Simulation summary

We ran MACE-MPA-0 (machine-learned potential) on Co2PtAl3 (Cmmm, orthorhombic) (remark: doubtful: it relaxed to a cell whose proportions differ from the given one's by over 8%) and found that its cell volume per atom is 12.7 A^3/atom.
When Ti5Ta (P-62m) is calculated with r²SCAN+rVV10, the electronic density of states near the Fermi level (within about 0.2 eV) is 1.326 states/eV per atom.
We ran MS0 on MgNiGa (I4mm, tetragonal) and found that its electronic density of states near the Fermi level (within about 0.2 eV) is 0.365 states/eV per atom and its average Fermi velocity is 6.191 10⁵ m/s.
When In4Al3P5As2 (R3m) (at 4 GPa) is calculated with CHGNet 0.3.0 (machine-learned potential), the cell volume per atom is 23.0 A^3/atom.
When Co2FeGa (Fm-3m, cubic) is calculated with DFT-LDA, the total magnetic moment per atom is 1.22 μB per atom. Experiment gives Co2FeGa (Fm-3m) a net moment of 1.26 μB/atom.
When Li2CaAg2P2 (R-3m, rhombohedral) (ε_biax = -2.4% in the (10-10) plane, all other strains zero) is calculated with DFT (r2SCAN), the electronic density of states near the Fermi level (within about 0.2 eV) is 0.088 states/eV per atom and the ⟨σ∥⟩ (tension positive) is -3.725 GPa.
When ordered In0.75Al0.25P0.5As0.5 (Cmm2, orthorhombic) is calculated with DFT (r2SCAN), the enthalpy of formation is -0.44 eV per atom.
When ordered FeAl1.5Ga0.5 (C2, monoclinic) is calculated with DFT (r2SCAN) (remark: doubtful), the conduction-band effective mass is 3.17 mₑ.
We ran DFT (PBEsol) on B3Al4As6Sb (Imm2, orthorhombic) and found that its electronic density of states near the Fermi level (within about 0.4 eV) is 0.083 states/eV per atom.
When NbWCo9Cu (R3m, rhombohedral) is calculated with hybrid DFT (HSE06) (remark: doubtful: the cell isn't fully relaxed), the cell volume per atom is 12.5 A^3/atom.
When In3GaAl2Sb6 (Pm, monoclinic) is calculated with DFT (PBEsol), the cell volume per atom is 31.7 A^3/atom.
We ran DFT (r2SCAN) on Mn5NiCo6 (Cmmm) and found that its crystal density is 8.137 g/cc, its mean nearest-neighbour distance is 2.453 Å, its a-axis lattice constant is 4.037 Å, its b-axis lattice constant is 12.14 Å, its lattice parameter c is 5.721 Å and its average distance from the Ni site to its 8 nearest neighbors is 2.443 Å.
When Zr3Ru3GeSi2 (P-62m, hexagonal) is calculated with DFT (PBEsol), the electronic density of states near the Fermi level (within about 0.2 eV) is 0.472 states/eV per atom, the Voigt–Reuss–Hill shear modulus is 102.1 GPa, the Young's modulus (Voigt–Reuss–Hill average) is 262.5 GPa, the single-crystal elastic constant C11 is 339.4 GPa, the single-crystal elastic constant C12 is 124.1 GPa and the single-crystal elastic constant C13 is 157.2 GPa.
We ran WC on Zr4NiGa (P4/mcc, tetragonal) (external pressure of 12 GPa) and found that its electronic density of states near the Fermi level (within about 0.4 eV) is 1.137 states/eV per atom.
When InSe (I4/mmm, tetragonal) ((001) in-plane biaxial strain of +0.5%) is calculated with hybrid DFT (HSE06) (remark: doubtful), the computed Eg is 0.23 eV. Experiment gives unstrained InSe (R3m) a band gap of 1.22 eV (modulated reflectance at room temperature).
We ran hybrid DFT (HSE06) on Sr4Au3Sb (I4/mmm) and found that its electronic density of states near the Fermi level (within about 0.2 eV) is 0.464 states/eV per atom.
When NbAg2 (Immm, orthorhombic) is calculated with DFT (r2SCAN), the cell volume per atom is 17.2 A^3/atom.
When Al2RuCu2 (I4/mmm, tetragonal) is calculated with DFT-LDA, the electronic density of states near the Fermi level (within about 0.2 eV) is 0.296 states/eV per atom.
When Hf2ZrMoO8 (P-42m, tetragonal) is calculated with DFT (r2SCAN), the enthalpy of formation is -3.37 eV per atom.
When ordered Zr0.5Ti0.5Se3 (P-1, triclinic) (keeping the ZrTiTe6 lattice) is calculated with HSE06+D3(BJ), the computed minimum direct band gap is 1.244 eV.
When FePtPd3Ir3 (Pmm2, orthorhombic) (parallel spins) is calculated with DFT (PBEsol), the cell volume per atom is 14.0 A^3/atom.
We ran DFT-LDA on C8H5ClN4 (P-1, triclinic) and found that its hole effective mass mh* harmonically averaged over directions is 2.080 mₑ.
When LaRu2SiP (I4mm, tetragonal) is calculated with DFT (r2SCAN), the electronic density of states near the Fermi level (within about 0.2 eV) is 0.414 states/eV per atom.
When orthorhombic MgSiN2 is calculated with hybrid DFT (HSE06), the d_max from N to its first coordination shell is 1.755 Å.
When Ag8CuSn3 (P3m1, trigonal) is calculated with hybrid DFT (HSE06), the enthalpy of formation is 0.11 eV per atom.
When CaSbSe2F (P4/nmm, tetragonal) is calculated with DFT-LDA (remark: doubtful: it includes the strain energy of another functional's geometry), the enthalpy of formation is -1.76 eV per atom.
When Sc3RuCo2Ga3 (P-62m, hexagonal) is calculated with DFT-LDA, the computed Eg is 0.00 eV.
We ran DFT (r2SCAN) on Sc4Co (I4/m, tetragonal) and found that its computed Eg is 0.00 eV.
When Ta7Zn6 (R-3m, rhombohedral) is calculated with DFT (r2SCAN), the crystal density is 13.40 g/cc, the mean nearest-neighbour distance is 2.625 Å, the a-axis lattice constant is 5.051 Å, the lattice parameter c is 27.91 Å and the average distance from the Zn site to its 12 nearest neighbors is 2.768 Å.
We ran DFT (PBEsol) on BaCoSn3 (I4mm) and found that its cell volume per atom is 24.5 A^3/atom.
When Sn3O4 (P21/c, monoclinic) (uniaxially strained by +1.5% along [001], zero transverse strain) is calculated with LAK, the computed Eg is 2.16 eV. In the lab, Sn3O4 (P21/c) shows a band gap of 2.61 eV (nanostructure, diffuse reflectance).
When AgIn5 (Cmmm, orthorhombic) is calculated with DFT (r2SCAN), the enthalpy of formation is 0.03 eV per atom.